Calculated properties

Task: estimate the r2SCAN result for a selenium-for-sulfur substitution (next to 1 Hg and 3 Zn) in ordered Hg0.5Zn0.5S in P6_3mc (1 in 16).
Answer: lattice parameter a 3.989 Å, c-axis length 13.24 Å, mean distance between the dopant and its 4 nearest neighbours 2.514 Å and relative variation of the volume per atom 0.930 %

Q: What does revTPSS give for the α-CsCl (1 1 0) surface in Pm-3m (11.5 Å film)?
A: The electron affinity is 0.73 eV.

Q: What does vdW-DF2 give for the (001) surface of FeSi-type OsSi in P213 (4.8 Å film) (remark: doubtful: it includes the strain energy of another functional's geometry)?
A: The surface energy γ is 1.93 J/m^2.

Q: What does MS2 give for the trirutile MgSb2O6 (1 0 0) surface (9.5 Å film) (remark: doubtful: it includes the strain energy of another functional's geometry)?
A: The surface energy γ is 1.42 J/m^2.

Q: What does PBE give for the hexagonal CdTe (10-10) surface (12.1 Å film)?
A: The surface energy γ is 0.18 J/m^2.

Task: estimate the r2SCAN result for InGaO3 in R3c.
Answer: lattice parameter a 5.264 Å and c-axis length 13.82 Å

Q: What does PBE give for the Ta2NbGe6 (0 0 1) surface in C222 (20.4 Å film)?
A: The E_vac − EF is 4.37 eV.

Task: estimate the r²SCAN+rVV10 result for a neutral molybdenum monovacancy (site 2 of 3) in ordered W0.25Mo0.75Te2 in Pmm2 (24-atom cell) (remark: doubtful: the moment doesn't fit the electron count, so bands are partly filled on this k-mesh).
Answer: net spin magnetization integrated over the cell 0.664 Bohr magnetons and largest atomic spin magnetic moment 0.196 Bohr magnetons

When bulk SnS2 (hexagonal, P-3m1) is measured, the band gap is 2.22 eV (300 K).
Task: estimate the GLLB-SC result for the SnS2 (0 0 1) surface in Fd-3m (10.4 Å film).
Answer: calculated band-gap energy 2.04 eV

Q: What does WC give for a (001)-oriented film of LiZn (about 7 Å thick)?
A: The E_vac − EF is 3.37 eV.

Task: estimate the MACE-MPA-0+D3(BJ) (machine-learned potential) result for YSc7In4N12 in I4mm.
Answer: polycrystalline transverse sound velocity 4.646 km s⁻¹ and Debye temperature from elastic constants 668.4 K

Task: estimate the SevenNet-0 (machine-learned potential) result for a neutral germanium-on-silicon antisite (site 1 of 2) in ordered Ge0.25Si0.75O2 in Cmmm (24-atom cell, from the pure elements).
Answer: defect formation energy 3.23 eV

Task: estimate the PET-OMat-S+D3(BJ) (machine-learned potential) result for the ordered Sn0.5Si0.5O2 (0 1 0) surface in P2_1/c (6.8 Å film).
Answer: surface energy γ 1.27 J/m^2

Measurements on bulk Cs2SnCl6 (Fm-3m) find an optical gap of 4.53 eV (powder, diffuse reflectance).
Q: What does HSE06@PBE give for the vacancy-ordered double perovskite Cs2SnCl6 (1 1 0) surface in Fm-3m (3.7 Å film)?
A: The calculated minimum direct band gap is 4.543 eV.

Q: What does r2SCAN give for ordered Al0.5Ga0.5B2N3 in Pm?
A: The calculated widest band gap in the vicinity of the Fermi level is 3.373 eV and the calculated HOMO-LUMO gap is 3.373 eV.

As measured, ZrO2 (monoclinic, P21/c) has a mean surface energy of 3.4 J/m² (surface enthalpy, anhydrous surface, averaged over facets, calorimetry on nanoparticles).
Q: What does LDA give for the (0 0 1) surface of baddeleyite (ZrO2) (10.3 Å film)?
A: The surface energy γ is 1.80 J/m^2.

Task: estimate the LAK result for TiGe2O6 in C2 (remark: doubtful).
Answer: harmonic mean of the directional hole effective masses 4.008 m_0

Task: estimate the r2SCAN result for the ordered In0.5Ga0.5N (0 1 0) surface in R-3m (7.9 Å film).
Answer: surface energy γ 1.79 J/m^2

Q: What does PBE give for the ordered Zr0.5Ti0.5WC2 (0 1 0) surface in C2/m (6.2 Å film)?
A: The surface energy γ is 2.85 J/m^2.

Task: estimate the r2SCAN result for the B1 ScN (0 0 1) surface (6.8 Å film).
Answer: ionization potential 3.66 eV

Task: estimate the PET-OMat-S (machine-learned potential) result for a neutral Mo vacancy (next to 2 Mo, 1 Se and 5 Te) in a sheet of WMo3Se2Te6 (24-atom cell, from the pure elements) (remark: doubtful: it includes the strain energy of another functional's geometry).
Answer: defect formation energy 2.36 eV

Task: estimate the PBEsol result for the ZrGa3 (1 0 0) surface in I4/mmm (7.8 Å film).
Answer: N(E) within ~0.2 eV of EF 0.674 states/eV per atom

Q: What does PBE give for a neutral hafnium monovacancy (4-fold site) in Hf2CoAuSn2 in R3m (24-atom cell) (remark: doubtful: the moment doesn't fit the electron count, so bands are partly filled on this k-mesh)?
A: The net spin magnetization integrated over the cell is 0.673 Bohr magnetons and the largest atomic spin magnetic moment is 0.610 Bohr magnetons.

Q: What does PBEsol give for Ge substituting for As in zinc-blende InAs in F-43m (1 in 16)?
A: The lattice parameter a is 6.079 Å, the mean distance between the dopant and its 4 nearest neighbours is 2.593 Å and the relative variation of the volume per atom is 0.032 %.

Task: estimate the PBE result for ordered Zr0.5Ti0.5 in C2/m.
Answer: V/N 20.4 Å3/atom

Q: What does PBE+D3(BJ) give for an atomically thin sheet of TiAsCl in P3m1 (3 layers) (remark: doubtful)?
A: The electron affinity is 4.47 eV.

Task: estimate the PBE result for the ordered Mg0.5Zn0.5O (11-20) surface in R3m (8.2 Å film).
Answer: surface energy γ 1.09 J/m^2

As measured, the (001) surface of Ag (Fm-3m) has a work function of 4.64 eV (fcc, single crystal, (001) face).
Q: What does LDA give for the face-centered cubic Ag (0 0 1) surface (12.4 Å film)?
A: The E_vac − EF is 4.65 eV.

Q: What does r2SCAN give for the CoFe (11-20) surface in P-6m2 (6.2 Å film) (remark: doubtful)?
A: The spin polarization around the Fermi energy is -54.92 %.

Q: What does PBE give for a selenium-for-arsenic substitution (next to 1 Sn and 3 Zn) in ZnSnAs2 in R3m (25% Se)?
A: The N(E) within ~0.4 eV of EF is 0.303 states/eV per atom.

Q: What does PBEsol give for a (010)-oriented film of FeSb2 (about 13 Å thick, with P for the outermost Sb)?
A: The N(E) within ~0.2 eV of EF is 0.584 states/eV per atom, the spin polarization around the Fermi energy is -13.77 % and the largest atomic spin magnetic moment is 0.667 Bohr magnetons.

Q: What does RPBE give for a sheet of Ge2AsP (remark: doubtful)?
A: The ionization potential is 5.38 eV.